Calculated properties

| Formula | Space group | Case | Method | Remark | Result | expt. |
|---|---|---|---|---|---|---|
| delafossite CuGaO2 | R-3m | - | r²SCAN+U | - | four-phonon scattering fraction for heat-carrying modes at room temperature from the Boltzmann transport equation with r2SCAN+U 14.5 % | - |
| orthorhombic HgSnS3 | C222_1 | - | DD-RSH-CAM with spin-orbit coupling | - | calculated energy band gap 2.53 eV | - |
| CdGeO3 ilmenite | R-3 | - | Boltzmann equation in r²SCAN | - | off-diagonal fraction κOD/κL at room temperature (BTE, r2SCAN) 3.49 %; r2SCAN+rVV10 anisotropy ratio (max/min) of the lattice thermal conductivity at room temperature 1.31; lowest directional κL at room temperature (r2SCAN+vdW) 7.31 W/(m·K); average frequency-normalised phonon broadening at room temperature from r2SCAN including dispersion interactions 1.8 %; average lattice thermal conductivity at room temperature (r2SCAN, dispersion-corrected for layered and chain structures) 8.83 W/(m·K) | - |
| zinc-blende ZnSe | F-43m | - | Boltzmann equation in r²SCAN+rVV10 | - | off-diagonal fraction κOD/κL at room temperature (BTE, r2SCAN) 0.93 %; ratio of κL in the most conductive direction to that in the least conductive at room temperature (Boltzmann transport, r²SCAN) 1.00; lattice contribution to the thermal conductivity along the least conducting axis at room temperature, calculated by solving the BTE with the r²SCAN functional 20.77 W/(m·K); average phonon linewidth-to-frequency ratio at room temperature from the Boltzmann transport equation with r2SCAN 1.06 %; isotropically averaged lattice contribution to the thermal conductivity at room temperature (vdW-corrected r2SCAN) 20.8 W/(m·K) | thermal conductivity = 13.3 W/(m K) (295 K) |
| trirutile magnesium antimonate | - | - | Boltzmann equation in r²SCAN | - | off-diagonal fraction κOD/κL at room temperature (BTE, r2SCAN) 1.02 %; ratio of κL in the most conductive direction to that in the least conductive at room temperature (Boltzmann transport, r²SCAN) 1.20; r2SCAN phonon thermal conductivity κph in the direction of poorest heat conduction at room temperature 27.6 W/(m·K); average phonon linewidth-to-frequency ratio at room temperature from the Boltzmann transport equation with r2SCAN 0.71 %; directionally averaged lattice thermal conductivity κL at room temperature from the r2SCAN phonon BTE 29.43 W/(m·K) | - |
| (11-3) monoclinic HfZr4N surface | C2/c | - | r²SCAN | - | work function φ 3.31 eV | - |
| monoclinic Li2B2S5 | C2/c | - | HSE | - | calculated minimum direct energy gap 3.62 eV | - |
| BaZn2O3 | Immm | - | HSE | - | calculated energy band gap 3.14 eV | - |
| Hf3C2O | C2/m | - | GGA-PBEsol | - | density 13.19 g cm⁻³; formation energy with respect to competing phases 22 meV/atom; density of states at the Fermi level 0.25 per eV per atom | - |
| Nb2Cr2C3 | Cmcm | (023) surface | r²SCAN | - | work function φ 3.97 eV | - |
| (101) tetragonal Ag2HgGeTe4 surface | I-42m | - | r²SCAN+rVV10 | perhaps lowered by a distortion | E_surf 0.36 J/m2 | - |
| Ti2(PO4)2(SO4) | Pc | - | r²SCAN+rVV10 | - | shear modulus μ 51 GPa; Young's modulus E 118 GPa | - |
| tetragonal distrontium rhodate | I4_1/acd | - | r²SCAN | - | bulk elastic modulus 134 GPa | - |
| (100) monoclinic Sb2TeS2 surface | C2/m | - | r²SCAN+rVV10 | - | IP 5.38 eV | - |
| P2Te2O9 | Cc | - | G0W0@r²SCAN | - | offset of the lowest direct bandgap above the fundamental bandgap in one-shot GW before excitonic corrections 0.00 eV | - |
| monoclinic NaCuNiSnO4 | P2/m | - | r²SCAN | - | E_form -1.44 eV/atom | - |
| orthorhombic HfNbSn | Cmce | - | r²SCAN | - | E_form -0.35 eV/atom | - |
| tetragonal Ca7Sb3N2 | I4/mmm | - | r²SCAN | - | shear modulus μ 35 GPa; Young's modulus E 86 GPa | - |
| cubic perovskite barium stannate | - | - | r²SCAN with the gap of HSE06, with independent particles | - | film extinction coefficient at 532 nm 0.00; 532 nm refractive index (RI) of the film 2.07 | - |
| monoclinic V2F7 | C2/c | - | r²SCAN+U | - | density 3.03 g cm⁻³; formation energy with respect to competing phases 7 meV/atom | - |
| Sc3AlO | Pm-3m | spin-orbit: if heavy | r²SCAN | - | r2SCAN square-wire resistivity ρ (w = 8 nm, T = 300 K, any SOC correction included) 50.1 uOhm cm | - |
| orthorhombic Hf3B4 | Immm | - | r²SCAN, from the optical spectrum | - | plasma frequency of the Drude term 4.41 eV | - |
| Ba2HfS4 | I4/mmm | (100) surface | r²SCAN+rVV10 | - | E_surf 0.67 J/m2 | - |
| BaNd2S4 | I-42d | - | r²SCAN with independent particles and HSE06's gap | - | Abbe's number 11.5; variation of the optical absorption onset with polarisation 0.04 eV; independent-particle electronic dielectric constant 6.60; photovoltaic efficiency limit for an absorber thickness of 500 nm 2.9 %; optical absorption coefficient α at 589 nm 0.00 per μm | - |